{"formula": "Fe2Co2Pd", "case": "(101) slab, approximately 11 Å thick, indexed in the unit cell of the ordered structure", "xc": "DFT (LDA)", "calculated E_gap [eV]": 0.00}
{"formula": "scheelite-type LuVO4(1 0 1)", "sg": "I4_1/a, No. 88", "case": "9.0 Å thick film", "xc": "hybrid DFT (HSE06)", "calculated E_gap [eV]": 4.72, "experimental value": "bulk LuVO4 (I41/amd): band gap = 3.76 eV (optical absorption)"}
{"formula": "2H-WS2", "sg": "P63/mmc", "xc": "HSE06+D3(BJ)", "calculated E_gap [eV]": 1.56, "experimental value": "band gap = 1.35 eV (2H, single crystal, 300 K, indirect, optical absorption)"}
{"formula": "PbHg3Se4", "sg": "Pmn2_1, No. 31", "xc": "DFT (r2SCAN)", "ΔHf [eV per atom]": -0.27}